DFT results

Calculations on nine-layer rhombohedral barium ruthenate (uniaxially strained by +1.6% along [0001], zero transverse strain) with DFT-PBEsol yield a density of states N(E) averaged over approximately E_F ± 0.4 eV of 0.588 states/eV per atom, an E_strained − E_unstrained of 2.647 meV atom⁻¹ and a stress along the uniaxial loading direction (positive for tension) of 3.896 GPa.
With LAK, we obtain for pyrite-type platinum dibismuthide a density of states N(E) averaged over approximately E_F ± 0.4 eV of 0.398 states/eV per atom.
Calculations on Hf5S6Ti (P-62m) ((0001)-plane biaxial strain: +2%, cell clamped out of plane) with r²SCAN-L yield a density of states N(E) averaged over approximately E_F ± 0.4 eV of 0.155 states/eV per atom, an E_strained − E_unstrained of 12.62 meV atom⁻¹ and an average in-plane stress (σ_xx + σ_yy)/2 (tensile > 0) of 6.298 GPa.
Calculations on AsMg2Ni4P3 (Amm2) with DFT-r2SCAN yield a density of states N(E) averaged over approximately E_F ± 0.4 eV of 0.421 states/eV per atom, an arithmetic mean of the Voigt and Reuss shear moduli of 29.20 GPa, a VRH Young's modulus of 81.62 GPa, a highest Γ-point phonon frequency of the simulation cell of 481.5 1/cm, a Hill-averaged Poisson ratio of 0.398 and a polycrystalline longitudinal sound velocity of 5.601 km/s.
Calculations on ZrNbB4 (Pmma) (2 + 2 superlattice) with DFT-r2SCAN yield a density of states N(E) averaged over approximately E_F ± 0.4 eV of 0.257 states/eV per atom.
With TASK, we obtain for CSi2 (P2/m) a density of states N(E) averaged over approximately E_F ± 0.4 eV of 0.138 states/eV per atom.
With DFT-r2SCAN, we obtain for AlB2-type lutetium diboride (P6/mmm) a density of states N(E) averaged over approximately E_F ± 0.4 eV of 0.255 states/eV per atom.
With N12, we obtain for La6SbAs2Te3 (C2/m) a density of states N(E) averaged over approximately E_F ± 0.4 eV of 0.662 states/eV per atom and a La2AsTe–La2SbTe mixing energy (P4/mmm endmembers as reference) of -1.829 meV atom⁻¹.
With HISS, we obtain for V3Se2 (I4/mmm) a density of states N(E) averaged over approximately E_F ± 0.4 eV of 0.475 states/eV per atom.
Calculations on S8SnTi3 (C2/m) with rVV10 yield a density of states N(E) averaged over approximately E_F ± 0.4 eV of 0.212 states/eV per atom.
Calculations on NiAuIn4 (P4/mmm) with DFT (LDA) (remark: doubtful) yield a density of states N(E) averaged over approximately E_F ± 0.4 eV of 0.390 states/eV per atom.
With DFT-PBEsol, we obtain for Au2CuGeLa4 (Pmm2) a density of states N(E) averaged over approximately E_F ± 0.4 eV of 0.974 states/eV per atom, an arithmetic mean of the Voigt and Reuss shear moduli of 15.13 GPa, a VRH Young's modulus of 42.13 GPa, a highest Γ-point phonon frequency of the simulation cell of 152.0 1/cm, a La4Au3Ge–La4Cu3Ge mixing energy (Pmm2 endmembers as reference) of 4.488 meV atom⁻¹ and a Hill-averaged Poisson ratio of 0.392.
Calculations on Y3LuAg2O4 (Amm2) with r²SCAN-L yield a density of states N(E) averaged over approximately E_F ± 0.4 eV of 0.194 states/eV per atom.
Calculations on CuMn (P4/mmm) with DFT-r2SCAN yield a density of states N(E) averaged over approximately E_F ± 0.4 eV of 0.406 states/eV per atom and a maximum local spin moment of 3.921 μB.
With TM, we obtain for HfV10Zr (C2/m) ((001)-plane biaxial strain: -0.8%) a density of states N(E) averaged over approximately E_F ± 0.4 eV of 1.633 states/eV per atom.
With DFT-HSE06, we obtain for Nb2W (P-3m1) a density of states N(E) averaged over approximately E_F ± 0.4 eV of 0.767 states/eV per atom and a highest Γ-point phonon frequency of the simulation cell of 253.5 1/cm.
Calculations on Al2C4Mo3W3 (P-3m1) with DFT-PBEsol yield a density of states N(E) averaged over approximately E_F ± 0.4 eV of 0.666 states/eV per atom, an arithmetic mean of the Voigt and Reuss shear moduli of 111.3 GPa, a VRH Young's modulus of 289.6 GPa, an elastic constant C11 of 387.5 GPa, an elastic constant C12 of 167.5 GPa and an elastic constant C13 of 170.9 GPa.
Calculations on BaYZn4 (C2/m) with DFT-PBEsol yield a density of states N(E) averaged over approximately E_F ± 0.4 eV of 0.763 states/eV per atom.
Calculations on Al5InN4P2 (P3m1) (constrained to the GaAl5N4P2 lattice) with r²SCAN+D4 yield a density of states N(E) averaged over approximately E_F ± 0.4 eV of 0.111 states/eV per atom.
With DFT-PBEsol, we obtain for FeOsTaZn (Imm2) a density of states N(E) averaged over approximately E_F ± 0.4 eV of 0.841 states/eV per atom, a spin polarisation near the Fermi level of -45.53 %, a highest Γ-point phonon frequency of the simulation cell of 239.2 1/cm and a maximum local spin moment of 0.773 μB.
With DFT-r2SCAN, we obtain for MoTaCN (P31m) a density of states N(E) averaged over approximately E_F ± 0.4 eV of 0.178 states/eV per atom.
Calculations on eta-manganese(II) nitride (I4/mmm) with optB86b-vdW yield a density of states N(E) averaged over approximately E_F ± 0.4 eV of 0.648 states/eV per atom and a maximum local spin moment of 2.673 μB. In the lab, it shows an ordered moment of 3.4 μB (for Mn, 11 K, neutron powder diffraction).
Calculations on Au8HfScZn2 (P-1) with r²SCAN+SOC yield a density of states N(E) averaged over approximately E_F ± 0.4 eV of 0.328 states/eV per atom.
Calculations on AlCo4La (Cmmm) with DFT-HSE06 yield a density of states N(E) averaged over approximately E_F ± 0.4 eV of 0.350 states/eV per atom, a spin polarisation near the Fermi level of 10.26 % and a maximum local spin moment of 2.157 μB.
With AM05, we obtain for CuMoNiTi3 (I4/mmm) a density of states N(E) averaged over approximately E_F ± 0.4 eV of 1.126 states/eV per atom.
Calculations on SrPdAs (Cmcm) with AM05 (remark: doubtful) yield a density of states N(E) averaged over approximately E_F ± 0.4 eV of 0.620 states/eV per atom.
With r²SCAN+rVV10, we obtain for Ga2InNi3 (P4/mmm) a density of states N(E) averaged over approximately E_F ± 0.4 eV of 0.404 states/eV per atom.
With DFT-r2SCAN, we obtain for Al2C3GaZr6 (C2/m) a density of states N(E) averaged over approximately E_F ± 0.4 eV of 0.352 states/eV per atom.
With rVV10, we obtain for V2Te (P4/nmm) a density of states N(E) averaged over approximately E_F ± 0.4 eV of 0.869 states/eV per atom and a highest Γ-point phonon frequency of the simulation cell of 298.9 1/cm.
Calculations on La3Bi6SbAs2 (C2/m) with DFT (LDA) yield a density of states N(E) averaged over approximately E_F ± 0.4 eV of 0.525 states/eV per atom and a LaBi2Sb–LaBi2As mixing energy (P4/mmm endmembers as reference) of 2.198 meV atom⁻¹.
With r²SCAN+rVV10, we obtain for MnRu3Si4Y2 (C222) a density of states N(E) averaged over approximately E_F ± 0.4 eV of 0.491 states/eV per atom, a spin polarisation near the Fermi level of -9.06 %, a maximum local spin moment of 3.053 μB and an YMn2Si2–YRu2Si2 mixing energy (I4/mmm endmembers as reference) of 9.512 meV atom⁻¹.
Calculations on Nb4Rh4Sn3Sb (P-43m) (+1% biaxial strain in the (111) plane, other dimensions held) with HSE03 yield a density of states N(E) averaged over approximately E_F ± 0.4 eV of 0.792 states/eV per atom, an E_strained − E_unstrained of 4.702 meV atom⁻¹ and an average in-plane stress (σ_xx + σ_yy)/2 (tensile > 0) of 3.770 GPa.